* Pt (platinum): GFN1-xTB (tight binding) second-order elastic constant C11 196.5 GPa, second-order elastic constant C12 191.9 GPa, second-order elastic constant C44 -23.34 GPa [lab value: C11 346.7 GPa (fcc, 298 K), C12 250.7 GPa (cubic, single crystal), C44 73.4 GPa (single crystal, 300 K, inelastic X-ray scattering)]
* LaScO3 (lanthanum scandium oxide) [P3m1, No. 156]: SevenNet-l3i5 (machine-learned potential) second-order elastic constant C11 162.5 GPa, second-order elastic constant C12 129.5 GPa, second-order elastic constant C13 56.50 GPa, second-order elastic constant C33 100.4 GPa, second-order elastic constant C44 48.14 GPa
* SnO2 [P42/nmc]: GGA-PBE (remark: doubtful: the cell is unstable against strain in DFT) second-order elastic constant C11 235.6 GPa, second-order elastic constant C12 232.5 GPa, second-order elastic constant C13 63.39 GPa, second-order elastic constant C33 165.8 GPa, second-order elastic constant C44 -24.28 GPa
* ThP2C [R-3m, No. 166]: GGA-PBEsol (remark: doubtful: the cell is unstable against strain in DFT) second-order elastic constant C11 61.63 GPa, second-order elastic constant C12 269.4 GPa, second-order elastic constant C13 52.11 GPa, second-order elastic constant C33 188.5 GPa, second-order elastic constant C44 20.19 GPa
* Au2AgSn [P-6m2, No. 187]: PET-OMAD-S (machine-learned potential) second-order elastic constant C11 85.13 GPa, second-order elastic constant C12 88.37 GPa, second-order elastic constant C13 76.20 GPa, second-order elastic constant C33 159.5 GPa, second-order elastic constant C44 29.83 GPa
* Al3N2Sb [P3m1]: PET-MAD-S 1.6 (machine-learned potential) (remark: doubtful: the cell is unstable against strain in DFT) second-order elastic constant C11 223.1 GPa, second-order elastic constant C12 93.00 GPa, second-order elastic constant C13 7.07 GPa, second-order elastic constant C33 157.1 GPa, second-order elastic constant C44 -6.42 GPa
* Cd2BiNTe6 [P31m, No. 157]: MACE-MPA-0 (machine-learned potential) second-order elastic constant C11 -2.52 GPa, second-order elastic constant C12 12.35 GPa, second-order elastic constant C13 2.19 GPa, second-order elastic constant C33 5.81 GPa, second-order elastic constant C44 -95.88 GPa
* Ta2V2C3Si [R3m]: PET-OMAD-S (machine-learned potential) second-order elastic constant C11 361.8 GPa, second-order elastic constant C12 174.1 GPa, second-order elastic constant C13 164.8 GPa, second-order elastic constant C33 398.8 GPa, second-order elastic constant C44 -52.48 GPa
* bcc nickel: GGA-PBE (remark: doubtful: the cell is unstable against strain in DFT) second-order elastic constant C11 141.8 GPa, second-order elastic constant C12 222.0 GPa, second-order elastic constant C44 154.7 GPa
* AlScTa2O8 [I-4, No. 82]: MACE-MPA-0 (machine-learned potential) second-order elastic constant C11 361.4 GPa, second-order elastic constant C12 221.8 GPa, second-order elastic constant C13 96.04 GPa, second-order elastic constant C33 215.1 GPa, second-order elastic constant C44 -17.45 GPa
* Co2Pt3Si10 [I4/mmm, No. 139]: MACE-MPA-0 (machine-learned potential) second-order elastic constant C11 181.1 GPa, second-order elastic constant C12 101.5 GPa, second-order elastic constant C13 138.3 GPa, second-order elastic constant C33 196.5 GPa, second-order elastic constant C44 -12.96 GPa
* MgCuPCl [P4/mmm, No. 123]: PET-OMat-S (machine-learned potential) second-order elastic constant C11 55.56 GPa, second-order elastic constant C12 80.07 GPa, second-order elastic constant C13 43.17 GPa, second-order elastic constant C33 185.8 GPa, second-order elastic constant C44 40.12 GPa
* Au3Ag2 [P4/mmm, No. 123]: PET-OMat-S (machine-learned potential) second-order elastic constant C11 103.7 GPa, second-order elastic constant C12 119.2 GPa, second-order elastic constant C13 108.5 GPa, second-order elastic constant C33 135.8 GPa, second-order elastic constant C44 39.21 GPa
* RhPtGa2 [P4/mmm, No. 123]: SevenNet-l3i5 (machine-learned potential) second-order elastic constant C11 170.3 GPa, second-order elastic constant C12 183.3 GPa, second-order elastic constant C13 139.1 GPa, second-order elastic constant C33 223.7 GPa, second-order elastic constant C44 12.70 GPa
* KBi4O6I [P6/mmm, No. 191]: MACE-MPA-0 (machine-learned potential) second-order elastic constant C11 62.06 GPa, second-order elastic constant C12 28.83 GPa, second-order elastic constant C13 11.43 GPa, second-order elastic constant C33 39.63 GPa, second-order elastic constant C44 -0.89 GPa
* TiNi2Ag [Fm-3m, No. 225]: MACE-MPA-0 (machine-learned potential) (remark: doubtful: the cell is unstable against strain in DFT) second-order elastic constant C11 129.2 GPa, second-order elastic constant C12 149.1 GPa, second-order elastic constant C44 66.35 GPa